First-principles data

ZrSi2C3 (Imm2) / PBEsol / G_Hill: 58.14 GPa / aggregate Young's modulus Y (VRH): 158.0 GPa / Poisson's ratio ν_H in the Hill approximation: 0.359 / polycrystalline longitudinal sound velocity: 7.917 km/s / polycrystalline transverse sound velocity: 3.713 km/s
ScGaAlN3 (Imm2) / r²SCAN (remark: without LO-TO splitting) / highest optical phonon frequency at Γ: 653 1/cm
Rh3Pd3Zn3In2Ga (Cmm2) / HSEsol / theoretical bandgap: 0.0 eV
tetragonal Ta₂Nb₂NiPd (P4mm) / MACE-MPA-0 (machine-learned potential) / largest normal-mode wavenumber at the simulation cell's Brillouin-zone center: 214.6 1/cm / alloy formation enthalpy from the P4/nmm parent compounds TaNbPd and TaNbNi: 15.73 meV atom⁻¹
tetragonal Ag₂Au (I4/mmm), biaxially strained by +2% in the (001) plane / MACE-MPA-0 (machine-learned potential) / average volume per atom: 18 Å³/atom
tetragonal Mg₃Ti₄Al (P4/mmm), same cell size and shape as Mg₃Sc₄Al / r²SCAN / average nearest-neighbor distance: 2.994 angstrom / average distance from the Ti site to the atoms in its nearest-neighbour shell: 3.179 angstrom
trigonal Mg₅ZnTe₆ (P3̄1m), ε_[0001] = -2%, uniaxial / PET-MAD-S 1.6 (machine-learned potential) / lowest zone-center optical phonon frequency (negative if imaginary): 56.72 1/cm
orthorhombic Sn₃ZnO₄ (Amm2) / MACE-MPA-0 (machine-learned potential) (remark: doubtful: it includes the strain energy of another functional's geometry) / heat of formation: -1.3 eV atom⁻¹
CsLiZn2P2 (P-3m1) / PET-OMat-S (machine-learned potential) / elastic stiffness coefficient c44: 18.41 GPa / Poisson's ratio ν_H in the Hill approximation: 0.271 / polycrystalline longitudinal sound velocity: 3.967 km/s / polycrystalline transverse sound velocity: 2.223 km/s / θ_D from elastic constants: 263.8 K
sphalerite (zinc(II) sulfide), ε_[001] = -1%, uniaxial / r²SCAN / average volume per atom: 20 Å³/atom [lab value: unstrained ZnS (F-43m): volume = 19.78 Å³/atom (diffraction)]
rhombohedral NaNbS₃ (R3̄) / SOGGA11 / elastic stiffness coefficient c13: 17.95 GPa / elastic stiffness coefficient c33: 56.39 GPa / elastic stiffness coefficient c44: 11.01 GPa / Poisson's ratio ν_H in the Hill approximation: 0.313 / polycrystalline longitudinal sound velocity: 4.523 km/s / polycrystalline transverse sound velocity: 2.359 km/s
2H-tungsten(IV) telluride / r2SCAN+rVV10 / average volume per atom: 26 Å³/atom